DFT results

In experiments on AuCu3 (Pm-3m), the volume is 13.08 Å³/atom (diffraction). DFT-LDA predicts that auricupride (AuCu3) has a volume of 12 Å³/atom.
GGA-PBEsol gives Mo1 Ta1 (No. 129) (superlattice with 4/4 periodicity) a density of 14.02 g/cm³, a mean distance to the nearest neighbour of 2.753 Å, a lattice constant a of 3.182 Å, a lattice constant c of 12.96 Å, a mean distance from Mo to its 8 nearest neighbours of 2.737 Å and a mean distance from Ta to its 8 nearest neighbours of 2.809 Å.
PET-MAD-S 1.6 (machine-learned potential) predicts that Al2 In1 N3 (No. 156) (ε_biax = -1.5% in the (0001) plane) has a volume of 12 Å³/atom.
GGA-PBE predicts that C2 Si1 Ti1 (No. 160) has a theoretical band gap of 1.3 eV.